AgNb3 (space group No. 223) | HSE06 | calculated VBM–CBM gap: 0.00 eV; vs measured: AgNb3 (phase not stated): band gap = 0 eV (a metal, no gap)
VTiO3 (space group No. 161) | TPSS (remark: not the ground state; doubtful: the gap is so narrow that the bands may be crossed or inverted) | calculated VBM–CBM gap: 0.04 eV
TeAsBr (space group C2/m) | HSE06+D3 | calculated VBM–CBM gap: 0.80 eV
SnHgAg2Te4 (space group No. 25) | r2SCAN | calculated VBM–CBM gap: 0.00 eV
C12H16NiO2Se8 (space group No. 2), lattice parameters set to C12H16NiO2S8 values | HSE06+D3(BJ) | calculated VBM–CBM gap: 0.85 eV
Ba2N (space group No. 166) | HSE06+D3(BJ) | calculated VBM–CBM gap: 0.00 eV; vs measured: band gap = 0 eV (metallic, no gap)
Ga2Ag2ScSr (space group No. 164) | WC | calculated VBM–CBM gap: 0.00 eV
Hf3ScC2Te2 (space group No. 156) | PBEsol | calculated VBM–CBM gap: 0.00 eV
bismuthinite (Bi2S3), pressure: 6 GPa | OFR2 | calculated VBM–CBM gap: 1.11 eV; vs measured: Bi2S3 (Pnma) at ambient pressure: band gap = 1.3 eV (direct)
C2ClNO (space group No. 2), pressure: 0.5 GPa | HSE06+D3 | calculated VBM–CBM gap: 5.04 eV
Be2Sn2PbTe5 (space group No. 107) | evGW0@r²SCAN (remark: doubtful: the gap is so narrow that the bands may be crossed or inverted) | calculated VBM–CBM gap: 0.10 eV
TiAlO3 (space group Pnma), +3% uniaxial strain along [010], other dimensions held | r2SCAN | calculated VBM–CBM gap: 0.00 eV
Sn2IrMg (space group No. 63) | r²SCAN+rVV10 | calculated VBM–CBM gap: 0.00 eV
Pd3SeS5 (space group R3) | M06-SX | calculated VBM–CBM gap: 0.00 eV
Li8SnGeO8 (space group Amm2) | GW (G0W0 from r²SCAN) | calculated VBM–CBM gap: 5.99 eV
KAg2AsCl6 (space group R-3) | M06-HF | calculated VBM–CBM gap: 8.69 eV
ordered TiS1.5Te0.5 (space group No. 156), pressure: 4 GPa | LDA+SOC | calculated VBM–CBM gap: 0.00 eV
Mn4C2PSe (space group No. 187) | r²SCAN+SOC | calculated VBM–CBM gap: 0.00 eV
RhLuNaSb (space group No. 111) | PBE0-1/3 (remark: doubtful: the k-mesh, or the interpolation on it, may be too coarse) | calculated VBM–CBM gap: 0.75 eV
SiO2 (space group No. 141) | HLE17 | calculated VBM–CBM gap: 6.80 eV; vs measured: SiO2 (phase not stated): band gap = 9.0 eV (indirect)
Cu4P3S4 (space group No. 2), -2.4% biaxial strain in (001), no Poisson relaxation | B1WC | calculated VBM–CBM gap: 2.07 eV
Sn4C2TeSe (space group P-6m2), at 6 GPa | PBEsol | calculated VBM–CBM gap: 0.00 eV
Cd2Mg3S3Se2 (space group Imm2) | r2SCAN | calculated VBM–CBM gap: 2.37 eV
GaTa2C (space group No. 166) | r²SCAN+SOC | calculated VBM–CBM gap: 0.00 eV
ordered Hf0.2Ti0.8S2 (space group No. 164), (0001) plane strained biaxially by +3% | HSE06+D3(BJ) | calculated VBM–CBM gap: 0.89 eV
Y2LaCaTe4 (space group No. 10), ε = +1.6% along [001], all other strain components zero | HSE06 | calculated VBM–CBM gap: 0.00 eV
MgZn2HgSe4 (space group I-4) | HSE12s | calculated VBM–CBM gap: 2.00 eV
wurtzite MgS, initially wurtzite | DD-r²SCANH | calculated VBM–CBM gap: 5.70 eV
Hf2Nb2Ge3 (space group R-3m) | PBEsol | calculated VBM–CBM gap: 0.00 eV
AgTa2 (space group No. 69), lattice parameters set to Ta2Zn values | WC | calculated VBM–CBM gap: 0.00 eV
SnCdBeGeP4 (space group No. 82), lattice parameters set to BeCdSnSiP4 values | PBEsol | calculated VBM–CBM gap: 0.64 eV
PtHf3Te8 (space group No. 164) | M06-SX | calculated VBM–CBM gap: 0.00 eV